Simulation summary

formula, space group, system, measured, method, remark, result
AlGaIn2Se6, P1, -, -, DFT-r2SCAN, -, unit cell dimension a 6.814 Å; cell length b 6.898 Å; lattice constant c 7.026 Å; ρ 4.790 g/cc; mean nearest-neighbor separation 2.414 Å; d_min(Al–first shell) 2.321 Å
VRuNi2, P4/mmm, -, -, HISS, -, "elastic tensor component C13 190.0 GPa; elastic tensor component C33 433.7 GPa; elastic tensor component C44 151.4 GPa; VRH Poisson's ratio 0.306; polycrystalline P-wave velocity 6.727 km/s; speed of sound (shear waves, polycrystal) 3.555 km/s"
CGe3PbSi3, Pmm2, -, -, DFT-r2SCAN, -, lowest q = 0 optical phonon frequency ν_opt (minus sign if imaginary) 80.77 1/cm
Cd6SSeTe4, P3m1, -, -, DFT (LDA), -, DOS near E_F (about ±0.4 eV) 0.355 states/eV per atom
antiperovskite OSnSr3, Pm-3m, -, -, DFT-r2SCAN, -, volume 27.4 A^3/atom
Ca2O4Sn, Pbam, at 12 GPa, -, r²SCAN+D3(BJ)-ATM, -, lowest q = 0 optical phonon frequency ν_opt (minus sign if imaginary) 114.4 1/cm; mean high-frequency relative permittivity 3.663; isotropically averaged refractive index n(λ → ∞) 1.914
PbTiO3, P21/m, +3% biaxial strain in the (100) plane, "unstrained PbTiO3 (P4mm): volume 12.68 Å³/atom (298 K, diffraction)", DFT-PBEsol, -, volume 15.7 A^3/atom
GePd2SiTi2, R3m, "(0001) in-plane biaxial strain of +2.4%, no out-of-plane cell relaxation", -, DFT-PBEsol, -, ΔE vs. the undeformed cell 20.43 meV/atom; mean in-plane stress (negative in compression) 7.745 GPa
STi, I4_1md, -, STi (R-3m): volume 14.86 Å³/atom (diffraction), MS1, -, volume 14.9 A^3/atom
LaPd2Sb2Sr, P-3m1, -, -, AM05, -, volume 25.7 A^3/atom
AgPt5, C2/m, -, -, PET-OMat-S (machine-learned potential), without LO-TO splitting, ω_max(Γ) 192 1/cm
Ga3HfN3Zr5, Cm, -, -, DFT-PBEsol, -, volume 15.7 A^3/atom
Sc2Co4BCSi2, Amm2, -, -, vdW-DF3-opt2, -, DOS near E_F (about ±0.2 eV) 0.438 states/eV per atom
H6OsTh, R-3m, at 6 GPa, -, DFT-HSE06, -, volume 8.1 A^3/atom
Cu2KO4V, I-42m, -, -, DFT-PBEsol, doubtful, mean high-frequency relative permittivity 9.005; isotropically averaged refractive index n(λ → ∞) 3.001
AlF6RbSn, P1, -, -, RS-DDH, -, calculated smallest direct gap 8.185 eV
EuGe3Pd, I4mm, -, -, DFT-PBEsol, -, calculated electronic band gap 0.00 eV
CdHg2ZnTe4, P3m1, -, -, DFT-r2SCAN, doubtful: the gap is so narrow that the bands may be inverted, hole effective mass m_h* harmonically averaged over directions 0.072 mₑ
NbRu2Zr, Fm-3m, -, -, DFT-HSE06, -, volume 16.3 A^3/atom
PtAu5, Cmmm, "-3.6% biaxial strain in the (100) plane, other dimensions held", -, DFT-HSE06, -, calculated electronic band gap 0.00 eV
half-Heusler RuSbTa, -, "ε_[001] = +3.6%, uniaxial", -, DFT (LDA), -, ΔE vs. the undeformed cell 13.74 meV/atom; uniaxial stress (tension positive) 6.678 GPa
In2N4ScY, R-3m, -, -, DFT-PBEsol, -, volume 12.6 A^3/atom
La6LuO2Sc, Fm-3m, (001) plane strained biaxially by -0.5%, -, DFT-HSE06, -, calculated electronic band gap 0.00 eV
Br4InK3, I4/mmm, (001) plane strained biaxially by +3.6%, -, DFT-PBEsol, -, lowest q = 0 optical phonon frequency ν_opt (minus sign if imaginary) -28.26 1/cm; mean high-frequency relative permittivity 3.331; isotropically averaged refractive index n(λ → ∞) 1.825